At the PET-OMAD-S (machine-learned potential) level, Hf$_3$ZrSi$_8$ (Cm) shows a V/N of 16 Å³/atom.
At the PET-OMat-S (machine-learned potential) level, HoCoGe$_2$ (Cmcm) shows a V/N of 18 Å³/atom.
At the PBEsol level, In2Si2O7 (C2/m) shows a V/N of 12 Å³/atom. As measured, it has a volume of 11.89 Å³/atom (300 K, diffraction).
At the r2SCAN+rVV10 level, Pt$_3$RhNi$_2$Al$_6$ (I4mm) shows a V/N of 13 Å³/atom.
At the PET-OMAD-S (machine-learned potential) level, Pd$_3$PtCu$_2$Al$_2$ (Fmm2) shows a V/N of 13 Å³/atom.
According to r2SCAN, YHOS (P2$_1$/m) has a V/N of 15 Å³/atom.
At the rev-vdW-DF2 level, W2S3Se (R3m) shows a V/N of 19 Å³/atom.
At the MACE-MPA-0 (machine-learned potential) level, LuTaO$_4$ (C2/m) shows a V/N of 15 Å³/atom. As measured, LuTaO4 (P2/c) has a volume of 11.92 Å³/atom (diffraction).
According to HSE06, CdZn$_2$S$_3$ (Imm2) has a V/N of 22 Å³/atom.
At the r2SCAN level, Hf$_2$Zr$_2$TaNb$_3$Sn$_4$ (C2) shows a V/N of 21 Å³/atom.
At the N12 level, PbTiAlSnO6 (Pm) shows a V/N of 12 Å³/atom.
At the PBEsol level, K$_3$InBr$_4$ (I4/mmm) shows a V/N of 35 Å³/atom.
At the BLYP level, TiCuAgF$_8$ (P3m1) shows a V/N of 14 Å³/atom.
According to r2SCAN, SrAlP$_2$O$_8$ (C2/m) has a V/N of 12 Å³/atom.
According to HSE06, Ba$_4$SO$_3$ (Cmce) has a V/N of 24 Å³/atom.
At the N12 level, CsRb2Au3As2 (C2/m) shows a V/N of 31 Å³/atom.